Computed values

Lu4Se3S in Pm-3m
functional: r²SCAN+D4+SOC
density of states within about 0.4 eV of the Fermi level: 0.413 states/eV per atom

MgCd2 in Fmmm
functional: SCAN
density of states within about 0.4 eV of the Fermi level: 0.343 states/eV per atom

Mg2Sc2Pt3 in R-3m, rhombohedral, neutral Pt-on-Sc antisite (Pt_Sc), 49-atom cell
functional: HSE12s
density of states within about 0.4 eV of the Fermi level: 0.393 states/eV per atom

HfTi6SiC4 in P-6m2, Ag substituting for Ti (site 2 of 3), 1 in 24
functional: PBEsol
density of states within about 0.4 eV of the Fermi level: 0.453 states/eV per atom

SrCa3Zn in Cm, monoclinic, neutral Ca-site vacancy (V_Ca) (site 3 of 6), 30-atom cell
functional: HSE03
density of states within about 0.4 eV of the Fermi level: 0.942 states/eV per atom

HfFePdAl in I-4m2, tetragonal, neutral Pd-site vacancy (V_Pd), 32-atom cell
functional: r2SCAN
density of states within about 0.4 eV of the Fermi level: 0.659 states/eV per atom

TaCo2Al in Fm-3m
functional: PBEsol
density of states within about 0.4 eV of the Fermi level: 0.535 states/eV per atom
spin polarisation near the Fermi level: -0.54 %
largest spin moment on one atom: 0.994 μB
expt.: ordered moment = 0.75 μB (for Co)

MgLaSn in P31m, trigonal, neutral Sn self-interstitial (Sn_i), 27-atom cell
functional: TM
density of states within about 0.4 eV of the Fermi level: 0.568 states/eV per atom

YCu7O12 in Im-3, cubic, neutral O self-interstitial (O_i), 40-atom cell
functional: r2SCAN
density of states within about 0.4 eV of the Fermi level: 0.348 states/eV per atom

Li3Zn5Ag6 in Amm2, orthorhombic
functional: WC
density of states within about 0.4 eV of the Fermi level: 0.287 states/eV per atom

RhZnSn in F-43m, cubic, Ni atom occupying a Zn lattice site (Ni_Zn), 1 in 8
functional: AM05
density of states within about 0.4 eV of the Fermi level: 0.534 states/eV per atom

YPtNi in P31m, trigonal
functional: r2SCAN
density of states within about 0.4 eV of the Fermi level: 0.614 states/eV per atom

Hf2ZrTiN2 in Amm2, orthorhombic
functional: r²SCAN+SOC
density of states within about 0.4 eV of the Fermi level: 0.429 states/eV per atom

RhGe4 in P3121, Al substituting for Ge (site 1 of 3), 1 in 24
functional: r2SCAN
density of states within about 0.4 eV of the Fermi level: 0.237 states/eV per atom

In3BiTe4 in I4/mmm, tetragonal
functional: PBEsol
density of states within about 0.4 eV of the Fermi level: 0.472 states/eV per atom

Sr2PdAuIn4 in Amm2, orthorhombic, Pt atom occupying a Pd lattice site (Pt_Pd), 1 in 4
functional: HSE06
density of states within about 0.4 eV of the Fermi level: 0.343 states/eV per atom

NiSi in Pmmn, Mn substituting for Si, 1 in 16
functional: LDA
density of states within about 0.4 eV of the Fermi level: 0.295 states/eV per atom
spin polarisation near the Fermi level: -11.79 %
net spin moment of the cell: 3.961 μB
largest spin moment on one atom: 3.166 μB

Ba2CuGa3Al4 in C222, orthorhombic, Si atom occupying a Ga lattice site (Si_Ga) (5-fold site), 1 in 9
functional: r²SCAN+SOC
density of states within about 0.4 eV of the Fermi level: 0.325 states/eV per atom

PdAl2 in Pnma, orthorhombic, Au atom occupying a Pd lattice site (Au_Pd), 1 in 8
functional: LDA
density of states within about 0.4 eV of the Fermi level: 0.246 states/eV per atom

Mg4ScZn5 in P4/mmm
functional: HISS
remark: doubtful
density of states within about 0.4 eV of the Fermi level: 0.293 states/eV per atom

MgHfZrZn in P4mm, tetragonal, W atom occupying a Hf lattice site (W_Hf), 1 in 8
functional: PBEsol
density of states within about 0.4 eV of the Fermi level: 0.724 states/eV per atom

CaPbCu2As2F2 in Imma, orthorhombic
functional: PBEsol+U
density of states within about 0.4 eV of the Fermi level: 0.376 states/eV per atom

Mn (manganese metal) in P6/mmm, hexagonal
functional: LDA
density of states within about 0.4 eV of the Fermi level: 1.132 states/eV per atom

L12 Pt3Sn in Pm-3m, Ti substituting for Sn, 1 in 8
functional: HSE06
density of states within about 0.4 eV of the Fermi level: 0.241 states/eV per atom

ErCoC in P4_2/mmc, tetragonal
functional: PBEsol
density of states within about 0.4 eV of the Fermi level: 2.041 states/eV per atom
spin polarisation near the Fermi level: -74.94 %
largest spin moment on one atom: 2.670 μB

SrPt3Si2 in P63/mmc, neutral Si-on-Pt antisite (12-fold site), 36-atom cell
functional: HSE06
remark: doubtful
density of states within about 0.4 eV of the Fermi level: 0.314 states/eV per atom

TiTaSn4 in I4/mcm, V substituting for Ta, 1 in 4
functional: HSE06
density of states within about 0.4 eV of the Fermi level: 0.417 states/eV per atom

CaNiGa4 in Pmma
functional: HISS
density of states within about 0.4 eV of the Fermi level: 0.235 states/eV per atom

TaSn4S6Se4 in P3m1, trigonal, As atom occupying a S lattice site (As_S) (site 6 of 6), 1 in 18
functional: r²SCAN+D3(BJ)
density of states within about 0.4 eV of the Fermi level: 0.274 states/eV per atom

Pd3Tl2Se2 in R-3m, neutral Tl vacancy (8-fold site), 28-atom cell
functional: OFR2
density of states within about 0.4 eV of the Fermi level: 0.541 states/eV per atom

BaMg5Al2 in Immm, orthorhombic, Sr atom occupying a Ba lattice site (Sr_Ba), 25% Sr
functional: SOGGA
density of states within about 0.4 eV of the Fermi level: 0.431 states/eV per atom

KLa2MnO5 in Immm, orthorhombic
functional: r²SCAN+rVV10
density of states within about 0.4 eV of the Fermi level: 0.171 states/eV per atom
spin polarisation near the Fermi level: 100 %
largest spin moment on one atom: 3.524 μB